DFT results

formula, space group, theory, remark, result, observed
rutile magnesium fluoride, P4₂/mnm, B3LYP, -, computed minimum direct energy gap 9.56 eV, band gap = 12.0 eV
lacunar spinel GaV4Se8, F-43m, SCAN, -, V/N 20 Å³ per atom, volume = 20.02 Å³/atom (diffraction)
spinel tin nitride, -, BLYP, -, bulk modulus K 137 GPa, "bulk modulus = 149 GPa (γ, spinel, equation of state)"
HgSb₄S₈, C2/c, HSEsol, -, V/N 24 Å³ per atom, volume = 24.06 Å³/atom (diffraction)
NaIn(TeO3)2, Pbca, DFT-HSE06, -, computed minimum direct energy gap 4.40 eV, -
rutile-type iron(II) fluoride, -, revPBE, -, a 4.796 Å; c 3.390 Å, a = 4.7 Å (tP6)
C15 GdRh₂, -, RPBE, -, a 7.634 Å, a = 7.525 Å (MgCu2 type)
GdRh₂Si₂, I4/mmm, revPBE, in its own antiferromagnetic order, magnetization M 0.0 μ_B/atom, -
ytterbium(II) chloride (YbCl₂), Pbca, DFT-PBEsol, -, V/N 24 Å³ per atom, volume = 25.61 Å³/atom (diffraction)
AgCd₂GaS₄, Pmn2₁, DFT-r2SCAN, -, c 6.633 Å, "a = 8.139, b = 6.939, c = 6.601 Å (293 K, diffraction, on the paper's own axes)"
clinopyroxene LiCrGe₂O₆, P2₁/c, r2SCAN+D3, -, elastic tensor component C33 182 GPa; elastic tensor component C44 63.7 GPa; elastic tensor component C66 72.5 GPa, -
scheelite-type hafnium germanate, -, SCAN, -, formation enthalpy -2.8 eV per atom, -